First-principles data

- ZrCo2Zn (P4/mmm, #123), Cd substituting for Zn (Cd_Zn), substitution level 1/8: PET-OMAD-S (machine-learned potential) substitutional energy 0.74 eV
- Mn2B (I4/mcm, #140): r²SCAN-L average DOS within approximately ±0.4 eV of the Fermi level 0.996 states/eV per atom
- ordered Hf0.5Ti0.25Zr0.25O2 (I-4, #82): PBEsol (remark: doubtful: the cell and its end members may not have kept one structure) mixing energy relative to Hf3ZrO8 and Ti3ZrO8 in the I-42m structure -23.53 meV atom⁻¹
- ScZrN2 (110) (P4/mmm, #123), 4.5 Å slab: HSE06 (remark: doubtful) work function 1.98 eV
- Ta2W2MoN5 (P-6m2), neutral Mo vacancy, 40-atom cell: HSE06 average DOS within approximately ±0.4 eV of the Fermi level 0.229 states/eV per atom
- TiPt2Zn2 (C2/m, #12): vdW-DF-C09 average DOS within approximately ±0.2 eV of the Fermi level 0.559 states/eV per atom
- Al2O3 (Cmc21, #36): r2SCAN cell volume per atom 13.1 Å3/atom [experiment: Al2O3 (R-3c): volume 8.50 Å³/atom (diffraction)]
- Al3PAs2 (100) (C2, #5), 11.9 Å slab: optPBE-vdW IP 5.61 eV
- Ba2BiAs5 (Cm, #8): HSE06 calculated bandgap energy 0.00 eV
- Sb2STe2 (Pm, #6), two-dimensional structure, 1L: HSE06+D3 (remark: doubtful) conduction band minimum below the vacuum level 4.39 eV
- TaPt2 (001) (I4/mmm, #139), 16.8 Å slab: r2SCAN surface energy per unit area 2.42 J/m^2
- W (Im-3m), La substituting for W, 6.25% La: r2SCAN average DOS within approximately ±0.4 eV of the Fermi level 0.496 states/eV per atom